Relaxed structures from a DFT study of BP (F-43m) with C on 6.25% of the P sites (2.7×10²¹ cm⁻³); periodic array of neutral dopants, at the undoped r2SCAN lattice

They can include metastable forms, forms that only their symmetry keeps from distorting, and reference structures, such as a clean host or a free molecule. Many lattices were held, and may come from another functional.

A doped cell (B16CP15), relaxed in r2SCAN on the undoped crystal's lattice:
{"group": "I-43m", "cell": {"a": 9.072}, "sites": [["B", "8c", 0.1096, 0.1096, 0.8904], ["B", "24g", 0.1251, 0.373, 0.627], ["C", "2a", 0, 0, 0], ["P", "6b", 0, 0, 0.5], ["P", "24g", 0.0007, 0.2463, 0.2463]]}
